Computed values

Compound & Symmetry & System & measured & Theory & Remark & Result \\
\hline
PdCuNiSn2 & P3m1 & - & - & HSE06 & - & bulk modulus 118 GPa \\
orthorhombic ordered InP0.75Sb0.25 & No. 38 & biaxial ε∥ = +0.75%, (100) plane & - & SOGGA & - & volume 28 Å³/atom \\
monoclinic NaBO2 & No. 9 & - & - & evGW0@r2SCAN & - & calculated band gap 7.7 eV \\
orthorhombic CsRbPb2Br6 & No. 31 & - & - & r2SCAN-L & doubtful: it includes the strain energy of another functional's geometry & formation energy -1.6 eV/atom \\
cubic TiNbVW & No. 216 & biaxial ε∥ = -1.5%, (001) plane & - & GGA-PBEsol & - & calculated band gap 0.0 eV \\
orthorhombic HRhS2 & No. 31 & - & - & vdW-DF-cx & - & lowest optical phonon at the zone centre (negative if imaginary) 94.50 cm⁻¹ \\
monoclinic W2MoS6 & No. 8 & biaxially strained by +2.4% in the (001) plane, cell otherwise fixed & - & rVV10 & - & lowest optical phonon at the zone centre (negative if imaginary) 103.1 cm⁻¹ \\
rhombohedral ordered Sc0.25Al0.75N & No. 160 & biaxial ε∥ = +1.5%, (0001) plane & - & PET-MAD-S 1.6 (machine-learned potential) & - & volume 12 Å³/atom \\
ZrHfO4 & I41/a & - & - & r²SCAN & - & volume 11 Å³/atom \\
trigonal SnPt2SSe5 & No. 156 & - & - & r2SCAN+rVV10 & without LO-TO splitting & highest zone-center phonon 312 cm-1 \\
orthorhombic Hf3BN2 & No. 71 & - & - & HSE06 & without LO-TO splitting & highest zone-center phonon 688 cm-1 \\
ScWV4 & F-43m & - & - & GGA-PBEsol & - & volume 15 Å³/atom \\
orthorhombic MgHg2SSe2 & No. 36 & - & - & HSE06 & - & calculated band gap 1.3 eV \\
hexagonal TaAu3 & No. 194 & - & - & PET-OMat-S (machine-learned potential) & - & formation energy 0.1 eV/atom \\
hexagonal Na3Sr3AsSb2 & No. 189 & - & - & GGA-PBEsol & without LO-TO splitting & highest zone-center phonon 203 cm-1 \\
monoclinic ZrMo2O8 & No. 15 & under uniaxial strain of -0.8% in the [010] direction & unstrained ZrMo2O8 (C2/c): volume = 13.00 Å³/atom (diffraction) & r²SCAN & - & volume 13 Å³/atom \\
trigonal NaIrS2 & No. 164 & - & - & GGA-PBEsol & - & bulk modulus 78 GPa \\
tetragonal MgGa2SnN4 & No. 121 & - & - & r²SCAN & doubtful: two programs disagree under PBEsol & formation energy -0.5 eV/atom \\
Ga2Al2N3As & P3m1 & at 10 GPa & - & LDA & - & volume 12 Å³/atom \\
Cu2HgGeTeS2Se & Cm & - & - & PET-MAD-S 1.6 (machine-learned potential) & - & volume 23 Å³/atom \\
Ba2AgO2F & R-3m & - & - & PET-OMAD-S (machine-learned potential) & - & bulk modulus 49 GPa \\
orthorhombic Sc2SiO5 & No. 36 & - & - & r2SCAN+rVV10 & - & calculated smallest direct gap 4.612 eV \\
tetragonal AgCu2Al & No. 139 & - & - & MACE-MPA-0 (machine-learned potential) & - & lowest optical phonon at the zone centre (negative if imaginary) 142.6 cm⁻¹ \\
scheelite-type LaAsO4 & - & - & - & HSE06 & - & volume 13 Å³/atom \\
hexagonal CeSeH & No. 194 & - & - & MACE-MPA-0 (machine-learned potential) & without LO-TO splitting & highest zone-center phonon 1006 cm-1 \\
monoclinic Na2ZnGeS3Te & No. 8 & - & - & SevenNet-0 (machine-learned potential) & - & volume 25 Å³/atom \\
In4BSb5 & Imm2 & -0.5% biaxial strain in the (001) plane & - & PET-OMAD-S (machine-learned potential) & - & lowest optical phonon at the zone centre (negative if imaginary) 30.70 cm⁻¹ \\
trigonal Al2BP2As & No. 156 & biaxially strained by +1% in the (0001) plane, cell otherwise fixed & - & HSE06 & - & calculated band gap 1.8 eV \\
W3NbGeSi7 & P4mm & - & - & HSE06 & - & density of states within about 0.4 eV of the Fermi level 0.152 states/eV per atom \\
orthorhombic Nb3B4 & No. 71 & - & density = 7.277 g/cm³ (X-ray density), a = 3.137, b = 3.305, c = 14.82 Å (diffraction, on the paper's own axes) & r²SCAN & - & density 7.303 g/cm³; mean distance to the nearest neighbour 2.071 Å; lattice constant a 3.145 Å; lattice constant b 3.303 Å; lattice constant c 14.09 Å; mean distance from the Nb site to its first shell of neighbours 2.439 Å \\
trigonal In3NPAs & No. 156 & at a pressure of 4 GPa & - & HSE06 & - & calculated band gap 0.0 eV \\
LiSrP & P4/nmm & - & - & HISS+SOC & - & elastic Debye temperature 389.7 K \\